Formula & Space group & Case & Method & Remark & Result & experiment \\
\hline
LaCuOS & #129 & - & PBEsol & without LO-TO splitting & highest zone-center phonon frequency 464 cm⁻¹ & - \\
RaTe & #225 & - & r2SCAN & - & volume 47.9 Å³ per atom & - \\
L21 FeCo2Ga & - & -0.75% uniaxial strain parallel to [111] & r2SCAN & - & volume 11.3 Å³ per atom & unstrained FeCo2Ga (Fm-3m): volume 11.80 Å³/atom (diffraction) \\
Al6AsN5 & #157 & - & AM05 & doubtful: it includes the strain energy of another functional's geometry & formation energy -1.16 eV per atom & - \\
Hf2PtSe6 & P-3m1 & - & HISS & - & calculated band gap 0.98 eV & - \\
AgInSiSe4 & #82 & - & r2SCAN & - & static dielectric constant 9.9 & - \\
Au2BrI & #113 & at 2 GPa & PET-MAD-S 1.6+D3(BJ) (machine-learned potential) & - & volume 27.3 Å³ per atom & - \\
SnS2 & #140 & - & r2SCAN & - & formation energy -0.21 eV per atom & SnS2 (P-3m1): formation enthalpy -153 kJ/mol \\
Mg2Si & #225 & -1.2% uniaxial strain parallel to [001] & HSE06 & - & calculated smallest direct gap 2.584 eV; energy relative to the unstrained cell 1.155 meV/atom; uniaxial stress, positive in tension -1.458 GPa & unstrained Mg2Si (Fm-3m): smallest direct gap 2.17 eV (roughly, at 77 K, by reflectivity) \\
Sc3RuAg2 & #123 & - & rev-vdW-DF2 & - & density of states within about 0.2 eV of the Fermi level 0.699 states/eV per atom & - \\
Li3Tl & #225 & biaxial ε∥ = +1%, (111) plane & MS1 & - & volume 18.1 Å³ per atom & unstrained Li3Tl (Fm-3m): volume 18.55 Å³/atom (diffraction) \\
AgCu3Al2 & #156 & - & PBEsol & - & volume 13.6 Å³ per atom & - \\